DFT results

monoclinic AuCuO (P2₁/m, no. 11) by HSE => calculated bandgap energy 1.49 eV
tetragonal NbOF₂ (P4/mmm, no. 123) by r²SCAN => volume per atom 16.0 Å3/atom
triclinic CaGe₂O₅, biaxial ε∥ = -1.5%, (001) plane by GGA-PBEsol => volume per atom 11.2 Å3/atom; vs experiment: unstrained CaGe2O5 (P-1): volume = 11.35 Å³/atom (diffraction)
triclinic SrSbS₄ (P-1, no. 2), biaxial ε∥ = +1.5%, (001) plane by GGA-PBEsol => volume per atom 25.2 Å3/atom
tetragonal RhCo₄Ga₅ (P4/mmm, no. 123) by GGA-PBEsol => length of lattice vector a 2.888 Å, c lattice constant 14.23 Å, density 9.620 g/cc, mean nearest-neighbour distance 2.475 Å, shortest Ga–neighbor distance in the first coordination shell 2.460 Å, maximum distance from Ga to its first-shell neighbors 3.130 Å
orthorhombic Cd₃GeS₃Te (Amm2, no. 38) by HLE17 => directionally averaged hole effective mass (harmonic mean) 0.885 m₀
monoclinic Ba₂Sr₂PbGeS₈ (Pm, no. 6) by r²SCAN => volume per atom 28.2 Å3/atom
monoclinic Si₂C₃ (C2/m, no. 12) by GFN1-xTB (tight binding) => CBM effective mass 0.77 m₀
trigonal ZrNb₂MoS₈ (P3m1, no. 156) by vdW-DF3-opt2 => formation energy -1.22 eV per atom
rhombohedral Ge₂S₃ (R-3, no. 148) by EV93 => calculated direct band gap 0.562 eV
tetragonal Ti₈Fe₆IrRh (I4/mmm, no. 139) by r2SCAN+rVV10 (remark: doubtful) => formation energy -0.43 eV per atom
tetragonal CdSnN₂ (I4₁/amd, no. 141) by PET-OMat-S (machine-learned potential) => B0 131 GPa
orthorhombic Cu₂SnTe₃ (Imm2, no. 44), under 1 GPa by r²SCAN => electronic density of states near the Fermi level (within about 0.2 eV) 0.086 states/eV per atom
tetragonal HfAgSi₂ (P4/nmm, no. 129), keeping the HfCuSi₂ lattice by HSE => calculated bandgap energy 0.00 eV
tetragonal Ti₂VW₃ (P4/mmm, no. 123) by HSE => calculated bandgap energy 0.00 eV
triclinic C₃H₆Cl₆Si₃ (P-1, no. 2), under 2 GPa by r2SCAN+D3(BJ)-ATM => volume per atom 14.7 Å3/atom; vs experiment: C3H6Cl6Si3 (P-1) at ambient pressure: volume = 17.37 Å³/atom (293 K, diffraction)
tetragonal Cr₂Pt₃Cu (P4/mmm, no. 123) by PET-OMat-S (machine-learned potential) => formation energy -0.20 eV per atom
monoclinic Mo₂ReS₄Se₂ (Cm, no. 8), under 4 GPa by r2SCAN+D3(BJ) => electronic density of states near the Fermi level (within about 0.2 eV) 0.524 states/eV per atom
rhombohedral CaYSe₂ (R-3m, no. 166) by r²SCAN => volume per atom 24.8 Å3/atom
ZrCoGa2 (Cmcm) by LDA => calculated bandgap energy 0.00 eV
trigonal BaZnO₂ (P3₁21, no. 152), biaxial ε∥ = -1.6%, (10-10) plane by PET-MAD-S 1.6 (machine-learned potential) => strain energy per atom 3.382 meV per atom, avg. in-plane stress (+ = tension) -2.025 GPa
cubic BaFeO3 (Pm-3m), +1.2% uniaxial strain along [111] by GGA-PBEsol => calculated bandgap energy 0.00 eV
trigonal NaCaLaBr₆ (P3, no. 143) by r²SCAN => polycrystalline shear modulus in the Voigt-Reuss-Hill approximation 14.53 GPa, Young's modulus E in the Hill approximation 38.28 GPa, elastic stiffness constant C11 50.10 GPa, elastic stiffness constant C12 22.35 GPa, elastic stiffness constant C13 30.53 GPa
tetragonal SrInAlS₄ (P4/nbm, no. 125) by PET-OMat-S (machine-learned potential) => formation energy -1.27 eV per atom
rhombohedral SrReF₆ (R-3m, no. 166) by r²SCAN (remark: doubtful: two programs disagree under PBEsol) => CBM effective mass 4.84 m₀
orthorhombic VWIr₁₀ (Imm2, no. 44) by PET-OMat-S (machine-learned potential) => B0 339 GPa
hexagonal Fe₂Au₃Ge (P6₃/mmc, no. 194), keeping the Fe₂Cu₃Ge lattice by PBEsol+DMFT => maximum PM-phase persistent d-shell moment 2.122 μB, instantaneous d-shell moment (maximum over sites) 2.456 μB
orthorhombic MnVRh₁₀ (Imm2, no. 44) by GGA-PBEsol (remark: not the ground state) => volume per atom 13.3 Å3/atom
SnSe2 (Fd-3m), on the lattice of SnS2 by r²SCAN => calculated bandgap energy 0.19 eV; vs experiment: unstrained SnSe2 (CdI2 type (C6), P-3m1): band gap = 1.0 eV (indirect)
orthorhombic In₂GaAlN₄ (Imm2, no. 44), biaxial ε∥ = +1%, (001) plane by GGA-PBEsol => directionally averaged hole effective mass (harmonic mean) 0.715 m₀, strain energy per atom 1.215 meV per atom, avg. in-plane stress (+ = tension) 1.507 GPa
tetragonal NbCrMo₆ (P4/mmm, no. 123) by r²SCAN => R(589 nm) 64.44 %, RI at 589 nm 4.096, extinction coefficient at 589 nm 4.484, RI at 193 nm 0.936, extinction coefficient at 193 nm 3.158
monoclinic Ag₅Te₂Se (C2/c, no. 15), biaxial ε∥ = -1.2%, (001) plane by LDA (remark: doubtful: the average over energy may be far from the value at the Fermi level itself, and can even change the other way) => electronic density of states near the Fermi level (within about 0.4 eV) 0.356 states/eV per atom